monoclinic ordered Hf0.5Ti0.5VN2 [P2/m], +3% biaxial strain in the (001) plane; GFN1-xTB (tight binding) (remark: doubtful: it relaxed to a cell whose proportions differ from the given one's by over 8%); mean atomic volume 8.9 Å3/atom
tetragonal diiron arsenide (Fe2As) [P4/nmm], no spin; PBEsol; mean atomic volume 11.8 Å3/atom; vs lab value: Fe2As (P4/nmm): volume = 13.10 Å³/atom (diffraction)
LuTaO4 [P-4m2], at 1.5 GPa; PET-OMAD-S (machine-learned potential); mean atomic volume 11.0 Å3/atom; vs lab value: LuTaO4 (P2/c) at ambient pressure: volume = 11.92 Å³/atom (diffraction)
tetragonal tellurium diiodide (TeI2) [P4_2/mnm], at 1 GPa; PBE+D3(BJ); mean atomic volume 43.1 Å3/atom
rhombohedral ruthenium cobalt silicide (RuCo3Si8) [R-3m], at 7.5 GPa; r²SCAN; mean atomic volume 12.6 Å3/atom
hexagonal cobalt aluminum germanide (Co4AlGe) [P-6m2]; PBE; mean atomic volume 11.6 Å3/atom
orthorhombic PdCuSn8 intermetallic [C222], -2.4% uniaxial strain along [100]; MACE-MPA-0 (machine-learned potential); mean atomic volume 24.5 Å3/atom
cubic titanium (Ti) [Fm-3m]; PBE; mean atomic volume 17.4 Å3/atom; vs lab value: Ti (P63/mmc): volume = 17.66 Å³/atom (diffraction)
trigonal ordered CdSe0.25Te0.75 [P3m1]; Stillinger-Weber (force field); mean atomic volume 32.3 Å3/atom
trigonal Si2CGe [P3m1]; PBE+D3(BJ); mean atomic volume 15.1 Å3/atom
rhombohedral ordered Na0.5Li0.5Ta0.5Nb0.5O3 [R3]; PW91; mean atomic volume 11.7 Å3/atom
hexagonal ordered GaTe0.5Se0.5 [P-6m2], P-6m2 order with 5% unlike pairs; PBE+D3(BJ); mean atomic volume 27.2 Å3/atom
hexagonal TeSeO6 [P6/mmm]; PET-OMAD-S (machine-learned potential); mean atomic volume 14.1 Å3/atom
trigonal calcium tin iodide (Ca3SnI8) [P3m1], +1% biaxial strain in the (0001) plane; LDA; mean atomic volume 38.2 Å3/atom
monoclinic indium niobate (InNbO4) [P2/c]; PET-OMAD-S (machine-learned potential); mean atomic volume 12.1 Å3/atom; vs lab value: volume = 11.96 Å³/atom (diffraction)
monoclinic lithium copper oxide (LiCu7O4) [P2/m]; WC; mean atomic volume 12.4 Å3/atom
tetragonal tungsten(VI) oxide [P4/nmm]; r²SCAN; mean atomic volume 14.0 Å3/atom; vs lab value: volume = 13.83 Å³/atom (diffraction)
cubic perovskite barium tin oxide, -2% biaxial strain in the (111) plane; PET-OMAD-S (machine-learned potential); mean atomic volume 13.7 Å3/atom; vs lab value: unstrained BaSnO3 (Pm-3m): volume = 13.87 Å³/atom (diffraction)
hexagonal lead(II) selenide (PbSe) [P6_3/mmc]; r²SCAN; mean atomic volume 36.0 Å3/atom; vs lab value: PbSe (Fm-3m): volume = 28.71 Å³/atom (diffraction)
vacancy-ordered double perovskite rubidium hexachlorotellurate, -1.2% biaxial strain in the (001) plane; PET-MAD-S 1.6 (machine-learned potential); mean atomic volume 30.0 Å3/atom; vs lab value: unstrained Rb2TeCl6 (Fm-3m): volume = 29.77 Å³/atom (diffraction)
monoclinic LN (LiNbO3) [C2/m]; SevenNet-0 (machine-learned potential); mean atomic volume 12.6 Å3/atom; vs lab value: LiNbO3 (R3c): volume = 10.62 Å³/atom (293 K, diffraction)
rhombohedral silver copper gallium antimonide (Ag3Cu3GaSb) [R3m]; PBE; mean atomic volume 16.8 Å3/atom
tetragonal W2CoNi intermetallic [P4/mmm]; PBEsol (remark: not the ground state); mean atomic volume 13.0 Å3/atom
monoclinic tungsten titanium silicide (WTi3Si4) [Pm], +1% uniaxial strain along [100]; PBEsol; mean atomic volume 14.3 Å3/atom